Calculated properties

We ran r²SCAN on ScFe6Pt6 (C2/m) and found that its calculated energy gap is 0.00 eV.

We ran r²SCAN on Rb2LiAlH6 (P-3m1) and found that its volume is 14.5 Å³/atom.

Experiment gives Bi3Mn4O12(NO3) (phase not stated) an ordered moment of 1.8 μB (for Mn, 3 K, field-induced antiferromagnetic order at 10 T; no long-range order in zero field, neutron powder diffraction). We ran r2SCAN+U+rVV10 on trigonal Bi3Mn4O12(NO3) (#149) and found that its maximum atomic magnetic moment μ_max is 2.55 Bohr magnetons, its net magnetization is 0.00 T and its min(E_non-FM) − EFM is -6 meV per magnetic atom.

When tetragonal NaLuTaReO8 (#82) is calculated with r²SCAN, the E_form is -2.65 eV per atom.

When rhombohedral CsTlBa2I6 (#146) is calculated with PBE, the E_form is -1.54 eV per atom.

When orthorhombic GdW2N4 (#25) is calculated with r²SCAN, the E_form is -1.04 eV per atom.

When monoclinic Tl2Pt3Se2S2 (#10) is calculated with r2SCAN+rVV10, the incompressibility is 64 GPa.

When hexagonal RbScSe2 (#194) is calculated with HSE06, the calculated energy gap is 2.33 eV.

In the lab, Be3N2 (Ia-3) shows a band gap of 3.8 eV (film, ellipsometry). When hexagonal Be3N2 (#194) is calculated with r²SCAN, the calculated smallest direct gap is 5.44 eV.

We ran r²SCAN on tetragonal YHf4C5 (#87) and found that its E_form is -0.86 eV per atom.

We ran r²SCAN on RbKTlGa2 (I4/mmm) and found that its net magnetic moment μ is 0.00 μB per atom.

When LiFeF4 (I41md) is calculated with r2SCAN+rVV10, the volumetric mass density is 3.64 g/cm^3, the formation energy with respect to competing phases is -3 meV/atom and the cohesion energy is 4.51 eV per atom.

We ran r²SCAN on Cs3BiF6 (Pm-3n) and found that its volumetric mass density is 4.00 g/cm^3 and its cohesion energy is 3.73 eV per atom.

When orthorhombic Ba2Mn2O5 (#55) is calculated with r2SCAN+U+rVV10, the maximum atomic magnetic moment μ_max is 3.22 Bohr magnetons, the net magnetization is 0.00 T and the min(E_non-FM) − EFM is -23.8 meV per magnetic atom.

When tetragonal Cs2MnSnS4 (#82) is calculated with PBE, the E_form is -0.86 eV per atom.

Measurements on Cu2O(SO4) (C2/m) find an ordered moment of 0.86 μB (monoclinic dolerophanite, for Cu, 1.5 K, neutron powder diffraction). Measurements on CuS0.5O2.5 (alloy, C2/m) find a saturation moment per atom of 0.0575 μB (along b, 1.5 K, neutron diffraction). We ran PBE on monoclinic Cu2O(SO4) (#12) and found that its maximum atomic magnetic moment μ_max is 0.50 Bohr magnetons and its net magnetization is 0.00 T.

When ZnTe (P-43n) is calculated with PBE, the net magnetic moment μ is 0.00 μB per atom.

When ThMn12-type YFe12 is calculated with r²SCAN, the volumetric mass density is 7.35 g/cm^3, the formation energy with respect to competing phases is 33 meV/atom, the cohesion energy is 4.60 eV per atom and the electronic density of states at the Fermi level N(EF) is 0.64 per eV per atom.

We ran G₀W₀@r2SCAN, before the exciton on monoclinic Na3MgNbO5 (#12) and found that its one-shot GW bandgap before subtracting the exciton binding energy is 6.03 eV.

In experiments on Co2(PO4)Cl (C2/c), the density is 3.92 g/cm³ (single crystal). We ran r2SCAN+U on monoclinic Co2(PO4)Cl (#15) and found that its volumetric mass density is 3.93 g/cm^3 and its formation energy with respect to competing phases is -2 meV/atom.

We ran HSE06 on orthorhombic Cd(OH)2 (#43) and found that its calculated smallest direct gap is 4.19 eV.

When tetragonal NaLuTe2 (#141) is calculated with r2SCAN+rVV10, the net magnetic moment μ is 0.00 μB per atom.

When orthorhombic LaNiSn2 (#63) is calculated with r²SCAN, the shear modulus G is 39 GPa and the elastic modulus (E) is 101 GPa.

We ran HSE06 on tetragonal CsClO4 (#137) and found that its calculated energy gap is 7.64 eV.

When cubic AgBiTe2 (#227) is calculated with r2SCAN+rVV10, the E_form is -0.18 eV per atom.

Experimentally, KCr(SO4)2 (P-3) has a saturation moment per atom of 0.25 μB (powder, 1.8 K, magnetisation against field). When trigonal KCr(SO4)2 (#147) is calculated with r2SCAN+U (remark: the magnetic order is undecided), the maximum atomic magnetic moment μ_max is 2.44 Bohr magnetons, the net magnetization is 0.22 T and the min(E_non-FM) − EFM is 0.0 meV per magnetic atom.

When tetragonal YPdZnSi2 (#119) is calculated with r²SCAN, the volume is 16.8 Å³/atom.

When NbC (Fm-3m) is measured, the density is 7.78 g/cm³ (theoretical density) and the cohesive energy is 1570 kJ/mol (B1). We ran r²SCAN on rock-salt NbC (Fm-3m) and found that its volumetric mass density is 7.74 g/cm^3, its formation energy with respect to competing phases is 5 meV/atom, its cohesion energy is 7.66 eV per atom and its electronic density of states at the Fermi level N(EF) is 0.35 per eV per atom.

When PrCoGe (I41md) is calculated with PBE, the shear modulus G is 33.9 GPa and the elastic modulus (E) is 91 GPa.

When rhombohedral NaVF6 (#148) is calculated with r2SCAN+rVV10, the calculated energy gap is 3.36 eV.

We ran vdW-DF-cx on monoclinic PbSn2Br2F4 (#12) and found that its volumetric mass density is 5.99 g/cm^3.

We ran r2SCAN+U on rhombohedral Bi2CoHfO6 (#146) and found that its volume is 13.6 Å³/atom.